First-principles data

Compound & Symmetry & Case & Method & Remark & Result & measured \\
\hline
Zr3NO & R-3 & - & MACE-MPA-0 (machine-learned potential) & - & c44 84.93 GPa; Poisson's ratio (Voigt–Reuss–Hill average) 0.304; vL (polycrystal) 6.639 km/s; transverse sound velocity vt of the polycrystalline aggregate 3.522 km/s; elastic-constant Debye temperature TD 477.8 K & - \\
1T-ZrSe2 & P-3m1 & at 0.5 GPa & DFT (LDA) & - & c44 17.75 GPa; Poisson's ratio (Voigt–Reuss–Hill average) 0.216 & - \\
cubic MgZn3Te4 & P-43m & - & hybrid DFT (HSE06) & - & c44 27.01 GPa; Poisson's ratio (Voigt–Reuss–Hill average) 0.301; vL (polycrystal) 3.778 km/s; transverse sound velocity vt of the polycrystalline aggregate 2.016 km/s; elastic-constant Debye temperature TD 215.3 K & - \\
L12 Ni3Fe & Pm-3m & - & DFT-PBEsol & - & c44 145.4 GPa; maximum spin magnetic moment on a single atom 2.828 Bohr magnetons; Poisson's ratio (Voigt–Reuss–Hill average) 0.293; vL (polycrystal) 6.348 km/s; transverse sound velocity vt of the polycrystalline aggregate 3.434 km/s; elastic-constant Debye temperature TD 519.5 K & C44 = 124 GPa (298 K), ordered moment = 2.75 μB (for Fe, neutron diffraction); Ni3Fe (phase not stated): Debye temperature = 400 K (calorimetric, approximate value, specific heat) \\
tetragonal HfAgZn6 & P4/mmm & - & PET-MAD-S 1.6 (machine-learned potential) & - & c44 53.77 GPa; Poisson's ratio (Voigt–Reuss–Hill average) 0.325; vL (polycrystal) 3.997 km/s; transverse sound velocity vt of the polycrystalline aggregate 2.037 km/s; elastic-constant Debye temperature TD 273.1 K & - \\
rhombohedral Pt2Cu4Al & R3m & - & EAM (force field) & - & c44 35.16 GPa; Poisson's ratio (Voigt–Reuss–Hill average) 0.380; vL (polycrystal) 4.033 km/s; transverse sound velocity vt of the polycrystalline aggregate 1.776 km/s; elastic-constant Debye temperature TD 250.7 K & - \\
LiPtSn & F-43m & - & DFT-PBEsol & - & c44 15.50 GPa; Poisson's ratio (Voigt–Reuss–Hill average) 0.418; vL (polycrystal) 3.444 km/s; transverse sound velocity vt of the polycrystalline aggregate 1.293 km/s; elastic-constant Debye temperature TD 163.1 K & - \\
tetragonal CuAl3P2S2 & P-4m2 & on the lattice of CuAl3P2Se2 & MACE-MPA-0 (machine-learned potential) & - & c44 44.66 GPa; Poisson's ratio (Voigt–Reuss–Hill average) 0.248; vL (polycrystal) 6.257 km/s; transverse sound velocity vt of the polycrystalline aggregate 3.620 km/s; elastic-constant Debye temperature TD 430.2 K & - \\
Sr2In6Cd & P-3m1 & - & MACE-MPA-0 (machine-learned potential) & - & c44 11.21 GPa; Poisson's ratio (Voigt–Reuss–Hill average) 0.331; vL (polycrystal) 2.767 km/s; transverse sound velocity vt of the polycrystalline aggregate 1.392 km/s; elastic-constant Debye temperature TD 151.6 K & - \\
Ga2Al4P5As & P3m1 & - & PET-OMAD-S (machine-learned potential) & - & c44 37.53 GPa; Poisson's ratio (Voigt–Reuss–Hill average) 0.271; Vickers hardness HV from an empirical formula 6.437 GPa; vL (polycrystal) 6.524 km/s; transverse sound velocity vt of the polycrystalline aggregate 3.659 km/s; elastic-constant Debye temperature TD 441.3 K & - \\
tetragonal GeSeS & P-4m2 & - & r2SCAN+D3(BJ) & doubtful: the cell is unstable against strain in DFT & c44 12.71 GPa; Poisson's ratio (Voigt–Reuss–Hill average) 0.271 & - \\
hexagonal HfBi & P6_3/mmc & - & PET-OMAD-S (machine-learned potential) & - & c44 76.88 GPa; Poisson's ratio (Voigt–Reuss–Hill average) 0.358 & - \\